DFT results

Measurements on CsPbF3 (Pm-3m) find a volume of 21.77 Å³/atom (diffraction). At the DFT-r2SCAN level, cubic CsPbF3 [#221] shows a cell volume per atom of 22.6 Å³/atom.
According to GFN1-xTB (tight binding), GeSi2N4 [#6] (-1.5% (100) biaxial strain) has a cell volume per atom of 11.6 Å³/atom.